Within r2SCAN+D3(BJ)-ATM, tetragonal InGaAl2N4 (I-4) (ε_[100] = +1.2%, uniaxial) is found to have a lowest optical phonon at the zone centre (negative if imaginary) of 183.0 cm⁻¹, a mean electronic relative permittivity of 5.183 and a long-wavelength refractive index (mean over directions) of 2.276.

Within GGA-PBEsol, WMoO6 (P21/m) (-1.5% biaxial strain in the (001) plane) is found to have a lattice constant a of 3.904 Å, a lattice constant b of 5.223 Å, a lattice constant c of 10.74 Å, a density of 5.697 g/cm³, a mean distance to the nearest neighbour of 1.817 Å and a shortest distance from O to its first shell of neighbours of 1.720 Å.

L12 Fe3Ga was studied in GGA-PBEsol, where its lattice constant a equals 3.603 Å, its density equals 8.422 g/cm³, its mean distance to the nearest neighbour equals 2.548 Å, its shortest distance from Ga to its first shell of neighbours equals 2.548 Å and its longest distance from Ga to its first shell of neighbours equals 2.548 Å. As measured, it has a = 3.679 Å (diffraction).

monoclinic SnGe3Se4 (Pm) (ε_[100] = -1%, uniaxial) was studied in r²SCAN, where its mean electron mass equals 0.23 electron masses.

orthorhombic CuCoNi2Al4 (Pmmm) (ε_[010] = +1%, uniaxial) was studied in PET-OMat-S (machine-learned potential), where its energy relative to the unstrained cell equals 0.307 meV/atom and its uniaxial stress, positive in tension equals 0.758 GPa.

Within GGA-PBEsol, rhombohedral SrCu4As2 (R-3m) (biaxial ε_∥ = -3%, (0001) plane) is found to have a density of states within about 0.2 eV of the Fermi level of 0.292 states/eV per atom, an energy relative to the unstrained cell of 22.22 meV/atom and a mean in-plane stress, positive in tension of -7.202 GPa.

hexagonal Cd5ZnO6 (P-6m2) was studied in optB88-vdW (remark: doubtful), where its density of states within about 0.4 eV of the Fermi level equals 0.045 states/eV per atom.

hexagonal AlTiGeN (P-6m2) (1.5 GPa) was studied in GGA-PBEsol (remark: doubtful), where its density of states within about 0.2 eV of the Fermi level equals 0.318 states/eV per atom.

Within MACE-MPA-0+D3(BJ) (machine-learned potential), perovskite GdScO3 (biaxial ε_∥ = +1%, (001) plane) is found to have an energy relative to the unstrained cell of 2.222 meV/atom and a mean in-plane stress, positive in tension of 2.810 GPa.

orthorhombic CdMgHg2STe3 (Pmm2) was studied in HSE (remark: doubtful: it includes the strain energy of another functional's geometry), where its energy relative to the Pm order equals -26.98 meV/atom.

Within LDA, rhombohedral Sc2Se3 (R-3m) (remark: without LO-TO splitting) is found to have a top optical phonon of 299 cm⁻¹.

Hf3Si3N8 (R3) (+1.12% shear strain between [0001] and [1-100]) was studied in revPBE, where its mean electron mass equals 1.01 electron masses.

Within r2SCAN+D4, rhombohedral Ag3AsSe3 (R3c) (biaxial ε_∥ = -2%, (0001) plane) is found to have a mean electron mass of 0.37 electron masses.

Mg2Zn3O5 (R3m) was studied in vdW-DF-cx, where its mean electron mass equals 0.22 electron masses.

Within PBE+D3(BJ), Mg2CaHgO4 (R3m) is found to have a volume of 12 Å³ per atom.

Within GGA-PBEsol, cubic Ba2ZrTiO6 (Fm-3m) (remark: doubtful) is found to have a static permittivity of 102.